Simulation summary

Calculations on F4 Hg1 Rb2 (I4/mmm, tetragonal) with r2SCAN meta-GGA (remark: without LO-TO splitting) yield a highest zone-center phonon of 379 cm⁻¹.

Calculations on CaCO3 (P6322) with r2SCAN meta-GGA (remark: without LO-TO splitting) yield a highest zone-center phonon of 1445 cm⁻¹. In the lab, CaCO3 (Pnma) shows a highest zone-centre phonon of 1575 cm⁻¹ (298 K, Raman spectroscopy).

Calculations on hafnium carbodiimide (Hf(CN2)2) (C2/c, monoclinic) with r2SCAN meta-GGA (remark: without LO-TO splitting) yield a highest zone-center phonon of 2147 cm⁻¹.

Calculations on PbCu2SnTe3 (Pnma) with r2SCAN+rVV10 (remark: without LO-TO splitting) yield a highest zone-center phonon of 231 cm⁻¹.

With r2SCAN meta-GGA, we obtain for Cu1 Lu1 O2 (R-3m, rhombohedral) (remark: without LO-TO splitting) a highest zone-center phonon of 691 cm⁻¹.

Calculations on Ca1 F6 Tl2 Zn1 (Fm-3m, cubic) with HSE06 hybrid DFT (remark: without LO-TO splitting) yield a highest zone-center phonon of 471 cm⁻¹.

Calculations on LuAgTe2 (I41/amd) with r2SCAN+rVV10 (remark: without LO-TO splitting) yield a highest zone-center phonon of 145 cm⁻¹.

Calculations on Ba1 N1 Nb1 O2 (P4mm, tetragonal) with r2SCAN meta-GGA (remark: without LO-TO splitting) yield a highest zone-center phonon of 807 cm⁻¹.

Calculations on B1 Ga1 Hg1 Se4 (Pc, monoclinic) with r2SCAN+rVV10 (remark: without LO-TO splitting) yield a highest zone-center phonon of 596 cm⁻¹.

Calculations on Li1 N1 Sr1 (P4/nmm, tetragonal) with r2SCAN+rVV10 (remark: without LO-TO splitting) yield a highest zone-center phonon of 518 cm⁻¹.

Calculations on Cs1 Pd1 Pt1 Se3 (C2/m, monoclinic) with r2SCAN+rVV10 (remark: without LO-TO splitting) yield a highest zone-center phonon of 242 cm⁻¹.

With r2SCAN meta-GGA, we obtain for CsCl-type silver(I) bromide (Pm-3m, cubic) (remark: without LO-TO splitting) a highest zone-center phonon of 35 cm⁻¹. When AgBr (Fm-3m) is measured, the highest zone-centre phonon is 79 cm⁻¹ (290 K, far-infrared reflection).

With r2SCAN meta-GGA, we obtain for Cs2BiReO6 (Fm-3m) (remark: without LO-TO splitting) a highest zone-center phonon of 810 cm⁻¹.

With HSE06 hybrid DFT, we obtain for Bi1 C2 Na1 O6 (Pmc21, orthorhombic) (remark: without LO-TO splitting) a highest zone-center phonon of 1538 cm⁻¹.

Calculations on Ge2Sb2Se3S2 (P-3m1) with r2SCAN+rVV10 (remark: without LO-TO splitting) yield a highest zone-center phonon of 271 cm⁻¹.

Calculations on Al1 Cu2 Ga1 S4 (I-4, tetragonal) with r2SCAN meta-GGA (remark: without LO-TO splitting) yield a highest zone-center phonon of 437 cm⁻¹.

Calculations on Ac2 Mg1 O6 Zr1 (P21/m, monoclinic) with r2SCAN meta-GGA (remark: without LO-TO splitting) yield a highest zone-center phonon of 730 cm⁻¹.

Calculations on Th2(CN2)N2 (Immm) with r2SCAN meta-GGA (remark: without LO-TO splitting) yield a highest zone-center phonon of 2070 cm⁻¹.

Calculations on lanarkite-type Pb2O(SeO4) with HSE06 hybrid DFT (remark: without LO-TO splitting) yield a highest zone-center phonon of 879 cm⁻¹.

With r2SCAN+rVV10, we obtain for BaY2Se4 (Pnma) (remark: without LO-TO splitting) a highest zone-center phonon of 230 cm⁻¹.

With r2SCAN meta-GGA, we obtain for Ag1 Ge1 La3 Se7 (P63, hexagonal) (remark: without LO-TO splitting) a highest zone-center phonon of 298 cm⁻¹.

Calculations on double perovskite Sr2ZnMoO6 (I4/m, tetragonal) with r2SCAN meta-GGA (remark: without LO-TO splitting) yield a highest zone-center phonon of 812 cm⁻¹.

Calculations on I-copper tungsten sulfide (I-42m, tetragonal) with r2SCAN+rVV10 (remark: without LO-TO splitting) yield a highest zone-center phonon of 462 cm⁻¹.

With r2SCAN meta-GGA, we obtain for Ca1 La1 N1 Se1 (R3m, rhombohedral) (remark: without LO-TO splitting) a highest zone-center phonon of 369 cm⁻¹.